Computed values

According to SevenNet-l3i5 (machine-learned potential), anatase HfO2 has an average volume per atom of 14.2 Å3/atom. Experimentally, HfO2 (P21/c) has a volume of 11.53 Å³/atom (diffraction).
At the DFT (PBE) level, Ga2Al2NP3 (space group Pm) shows a ΔEf of -0.41 eV/atom.
According to DFT (PBEsol), Ni2SiGe (space group Pmc21) has an average volume per atom of 12.5 Å3/atom.
At the rSCAN level, InBP2 (space group P-4m2) shows a ΔEf of -0.02 eV/atom.
According to DFT (PBEsol), Li2AgSn (space group #216) has an average volume per atom of 17.0 Å3/atom. In experiments on it, the volume is 17.58 Å³/atom (diffraction).
According to r2SCAN meta-GGA, NaInGeF6 (space group #216) (remark: doubtful) has a CBM effective mass of 1.00 m₀.
According to PBE+D3(BJ), HfZrSe4 (space group P-3m1) (+2% biaxial strain in the (0001) plane, other dimensions held) has a strain energy per atom of 7.580 meV atom⁻¹ and an average in-plane stress (tensile positive) of 2.571 GPa.
According to PBE0@PBE, ordered Ga0.5Al0.5N (space group #123) ((001)-plane biaxial strain: +1.6%, cell clamped out of plane) has a calculated bandgap energy of 2.85 eV.
According to r2SCAN meta-GGA, Nb4VC5 (space group #166) (under biaxial strain of +1% in the (11-20) plane) has a DOS near EF (about ±0.2 eV) of 0.411 states/eV per atom.
At the GFN1-xTB (tight binding) level, CSi5 (space group #187) shows an average volume per atom of 18.3 Å3/atom.
According to r2SCAN meta-GGA, YSc2N3 (space group #12) ((100)-plane biaxial strain: +3%, cell clamped out of plane) has a calculated bandgap energy of 0.41 eV.
At the SevenNet-0 (machine-learned potential) level, cubic PbZrO3 (space group Pm-3m) shows an average volume per atom of 14.9 Å3/atom. In the lab, PbZrO3 (Pbam) shows a volume of 14.27 Å³/atom (100 K, diffraction).
At the SevenNet-l3i5 (machine-learned potential) level, CoWP (space group #62) ([100], [010] shear strain component = +4.5%) shows a strain energy per atom of 2.956 meV atom⁻¹ and a shearing stress (τ) of 1.743 GPa.
At the r2SCAN meta-GGA level, L12 PtNi3 shows a wavenumber of the lowest-lying optical phonon at the Brillouin zone centre (negative if imaginary) of 152.9 cm-1.
According to r2SCAN meta-GGA, AuSn2Sb2 (space group #41) (under biaxial strain of +1% in the (001) plane) (remark: doubtful: it relaxed to a cell whose proportions differ from the given one's by over 8%) has a DOS near EF (about ±0.2 eV) of 0.411 states/eV per atom and an average in-plane stress (tensile positive) of 1.820 GPa.
At the MACE-MPA-0 (machine-learned potential) level, dhcp Al (remark: without LO-TO splitting) shows a top zone-centre optical mode of 245 cm-1.
According to SevenNet-l3i5 (machine-learned potential), FePd (space group #194) (under biaxial strain of -2% in the (0001) plane) has an average volume per atom of 13.9 Å3/atom.
According to DFT-LDA, a two-dimensional crystal of SnPbSSe (-1.5% in-plane biaxial strain) has a CBM effective mass of 0.15 m₀.
At the PET-OMat-S (machine-learned potential) level, AgCuCl2 (space group R-3m) (at 4 GPa) shows an average volume per atom of 17.8 Å3/atom.
According to GW (G0W0 from PBE), α-PbO (under biaxial strain of -1.5% in the (001) plane) has a calculated min. direct gap of 2.220 eV. In experiments on unstrained PbO (P4/nmm), the smallest direct gap is 2.84 eV (300 K, optical absorption).
At the DFT (PBEsol) level, Cd4Zn2SeS5 (space group #156) shows an elastic tensor component C13 of 44.59 GPa, an elastic tensor component C33 of 113.9 GPa, an elastic tensor component C44 of 16.60 GPa, a Poisson's ratio (Voigt–Reuss–Hill average) of 0.356, a polycrystalline P-wave velocity of 4.292 km/s and a polycrystalline transverse sound velocity of 2.029 km/s.
According to DFT (PBE), LaPtCdCu (space group F-43m) has an average volume per atom of 21.2 Å3/atom.
At the PBE0@PBE level, a two-dimensional crystal of BiInSTe2 shows a calculated bandgap energy of 1.74 eV.
According to r2SCAN meta-GGA, alpha-MnAs has a DOS near EF (about ±0.2 eV) of 0.406 states/eV per atom, a mean carrier speed at the Fermi energy of 5.618 10⁵ m/s, a spin polarisation in the vicinity of the Fermi level of 12.43 % and a maximum atom-resolved spin moment of 3.760 μ_B. Experimentally, it has an ordered moment of 3.3 μB (for Mn, 4 K, neutron diffraction).
According to r2SCAN meta-GGA, In6P5As (space group #8) has a theoretical density of 4.859 g cm⁻³, a ⟨dNN⟩ of 2.562 Å, a unit-cell edge length a of 18.29 Å, a b-axis lattice constant of 4.199 Å, a unit-cell parameter c of 8.398 Å and a β angle of the conventional unit cell of 103.3 °.
At the HSE06 hybrid DFT level, Sr2Ge2As3Cl3 (space group #8) shows a calculated min. direct gap of 0.420 eV.
According to MACE-MPA-0 (machine-learned potential), MnSiCO (space group Cm) (-0.75% biaxial strain in the (001) plane) has a strain energy per atom of 1.194 meV atom⁻¹ and an average in-plane stress (tensile positive) of -2.170 GPa.
According to DFT (PBE), NiCrO4 (space group #63) (under biaxial strain of +1.6% in the (001) plane) (remark: doubtful) has an average volume per atom of 12.0 Å3/atom. In the lab, unstrained NiCrO4 (Cmcm) shows a volume of 11.51 Å³/atom (diffraction).
According to DFT-LDA, 3R-WS2 (space group R3m) has an average volume per atom of 17.0 Å3/atom. In the lab, WS2 (R3m) shows a volume of 17.74 Å³/atom (diffraction).
According to DFT (PBEsol), ordered Zr0.8Ti0.2N (space group #166) (under biaxial strain of +1% in the (0001) plane) has a unit-cell edge length a of 3.211 Å, a unit-cell parameter c of 38.49 Å, a theoretical density of 6.998 g cm⁻³, a ⟨dNN⟩ of 2.244 Å, a d_min(Zr–first shell) of 2.260 Å and a longest Zr bond length in the first coordination shell of 2.282 Å.
According to DFT (PBEsol), La4Ti3O12 (space group #148) (under biaxial strain of -0.75% in the (0001) plane) has a strain energy per atom of 1.601 meV atom⁻¹ and an average in-plane stress (tensile positive) of -2.608 GPa.
According to r2SCAN meta-GGA, In4P3As (space group I-42m) has a ΔEf of -0.37 eV/atom.